Calculated properties

monoclinic As4P3I3 (No. 8), free-standing 2D crystal, 2 layers thick; HSEsol (remark: doubtful: the step to a band edge, which was taken from another method's bands, may not hold here); IP: 5.67 eV
rock-salt BaS (Fm-3m), (110) surface, 6.7 Å film; PBE; IP: 3.29 eV; vs experiment: BaS (cubic, Fm-3m): ionisation energy = 4.9 eV (298 K, photoelectric threshold)
orthorhombic NbTaLi2O6 (No. 38), (010) face, 13.1 Å thick film; HSE06@PBE; IP: 8.88 eV
cubic ZnS, (110) face, 13.3 Å thick film; PBE0@PBE; IP: 7.25 eV; vs experiment: ionisation energy = 7.5 eV ((110) face, photoemission)